Task: estimate the r²SCAN result for the (101) surface of MgCd2Te3 (Cc).
Answer: surface energy σ 0.31 J/m2

Q: What does r²SCAN give for In7Ge2 (No. 162)?
A: The net magnetic moment μ is 0.00 μ_B/atom.

Task: estimate the r²SCAN result for the (110) surface of CaScAlSiO6 (P21/c).
Answer: surface energy σ 1.32 J/m2

Task: estimate the derived from Berry phases for the Born charges (r²SCAN+U) result for fresnoite-type V3Tl2O8.
Answer: largest principal value of Z*(V) 4.40 e

Task: estimate the r²SCAN+rVV10 result for InTe (Fm-3m).
Answer: net magnetic moment μ 0.00 μ_B/atom

Q: What does r²SCAN give for Pd7Ge (No. 225)?
A: The mean atomic volume is 14.8 Å3/atom.

Task: estimate the r²SCAN result for IrMg2CuO6 (No. 146).
Answer: computed energy gap 0.23 eV

Q: What does r²SCAN give for hexagonal GaYO3 (10-10) (No. 185)?
A: The surface energy σ is 1.10 J/m2.

Task: estimate the r²SCAN result for Nb5C4 (I4/m).
Answer: mean atomic volume 12.3 Å3/atom

Q: What does r²SCAN, from the Fermi surface give for GaV4C3 (No. 194)?
A: The mean intraband plasma frequency is 2.57 eV.

Task: estimate the HSE06+D3 result for Si2Se (No. 59).
Answer: net magnetic moment μ 0.00 μ_B/atom

Measurements on MgS (Fm-3m) find a formation enthalpy of -347 kJ/mol (298 K).
Task: estimate the PBEsol result for wurtzite MgS (No. 186).
Answer: formation energy from the elements -1.42 eV/atom

Q: What does HSE06 give for TaNbO4 (P21)?
A: The mean atomic volume is 11.6 Å3/atom.

Q: What does r²SCAN+U, from the elastic constants give for VMn2O5 (No. 15)?
A: The polycrystalline P-wave velocity VP is 6.77 km s⁻¹, the S-wave velocity VS of the polycrystalline aggregate is 3.68 km s⁻¹ and the elastic Debye temperature is 527 K.

Q: What does r²SCAN+rVV10 give for CaB2C6 (No. 42)?
A: The mean atomic volume is 11.3 Å3/atom.

Q: What does r²SCAN give for B2 OsHf (2 1 1)?
A: The WF is 3.59 eV.

Task: estimate the r²SCAN result for Mn2FeGe3 (Cmmm).
Answer: density 7.14 g/cc, energy relative to competing phases 54 meV atom⁻¹, atomization energy per atom 3.87 eV/atom and DOS at EF 0.38 per eV per atom

Q: What does r²SCAN give for Sr2Al6O11 (Pnnm)?
A: The density is 3.79 g/cc, the energy relative to competing phases is -3 meV atom⁻¹ and the atomization energy per atom is 6.30 eV/atom.

As measured, Sb2Se3 (phase not stated) has a smallest direct gap of 1.17 eV (polycrystal, stoichiometric).
Q: What does HSE06 give for rhombohedral Sb2Se3 (R-3m)?
A: The computed Eg^dir is 0.33 eV.

Task: estimate the r²SCAN result for Hg3MgS4 (2 1 0) (No. 215).
Answer: surface energy σ 0.33 J/m2

Q: What does r²SCAN+rVV10 give for GaFe7 (No. 123)?
A: The density is 8.14 g/cc, the energy relative to competing phases is 5 meV atom⁻¹, the atomization energy per atom is 4.76 eV/atom and the DOS at EF is 0.53 per eV per atom.

Task: estimate the r²SCAN result for 3R-AlAgO2.
Answer: net magnetic moment μ 0.00 μ_B/atom

Q: What does anisotropic Eliashberg theory in r²SCAN give for Zn3Sc3N (No. 227)?
A: The r2SCAN superconducting critical temperature from the anisotropic Eliashberg equations with any spin–orbit coupling (SOC) correction applied is 0.1 K.

Q: What does r²SCAN, with HSE06's ε∞ give for Nb3Ba5O13 (No. 176)?
A: The highest optical phonon frequency for q → 0 including the nonanalytic term is 838 cm-1 and the negative-permittivity bandwidth in the 770–1250 cm⁻¹ range is 37.4 cm-1.

Q: What does r²SCAN give for Ga2BeTe4 (1 1 0) (No. 82) (remark: may be polar)?
A: The surface energy σ is 0.44 J/m2.

Task: estimate the r²SCAN+rVV10 result for BeP2 (1 0 3) (No. 141).
Answer: surface energy σ 1.21 J/m2

As measured, WSe2 (P63/mmc) has a thermal conductivity of 40 W/(m K) (in the basal plane, 295 K, time-domain thermoreflectance) and a thermal conductivity of 2.45 W/(m K) (along c, 295 K, time-domain thermoreflectance).
Task: estimate the r²SCAN+D4 result for 2H-WSe2 (No. 194).
Answer: phononic thermal conductivity κph parallel to the crystallographic a axis at 300 K from the BTE at the r2SCAN level 57.11 W/m·K, b-axis lattice thermal conductivity at 300 K from the Boltzmann transport equation with r2SCAN 57.11 W/m·K, lattice thermal conductivity along the c axis at 300 K (BTE, r2SCAN) 2.24 W/m·K, four-phonon scattering fraction for heat-carrying modes at 300 K from the Boltzmann transport equation with r2SCAN 2.3 %, thermal-conductivity-weighted median phonon mean free path at 300 K from r2SCAN BTE calculations 150.2 nm and average lattice thermal conductivity κL at 300 K without isotope scattering (Boltzmann transport equation, r2SCAN) 41.69 W/m·K

Q: What does r²SCAN give for Cu4Ce3Ge4 (No. 71)?
A: The formation energy from the elements is -0.61 eV/atom.

Q: What does HSE06 give for Al12BaO19 (No. 186)?
A: The computed energy gap is 6.72 eV.

Q: What does HSE06 give for GaZnAgSe3 (No. 8) (temperature: 300)?
A: The lattice thermal conductivity (LTC) along the highest-LTC direction, HSE06-BTE, 300 K is 3.33 W/m·K, the mean lattice contribution to the thermal conductivity at 300 K with all elements monoisotopic (Boltzmann equation, HSE06) is 2.92 W/m·K, the four-phonon scattering rate normalized to the total rate for heat-carrying phonons at 300 K (BTE at the HSE06 level) is 23.3 %, the cutoff MFP giving half of the total lattice thermal conductivity at 300 K by the BTE with the HSE06 hybrid functional is 122.7 nm, the aa component of the lattice thermal conductivity tensor at 300 K (phonon Boltzmann equation, DFT-HSE06) is 2.62 W/m·K and the lattice thermal conductivity along the b axis at 300 K from the Boltzmann transport equation with HSE06 is 3.33 W/m·K.

Task: estimate the r²SCAN result for TcHfB2 (2 1 0) (No. 62).
Answer: WF 4.51 eV

Task: estimate the r²SCAN result for Ti2Si3 (0 1 2) (No. 69).
Answer: WF 4.33 eV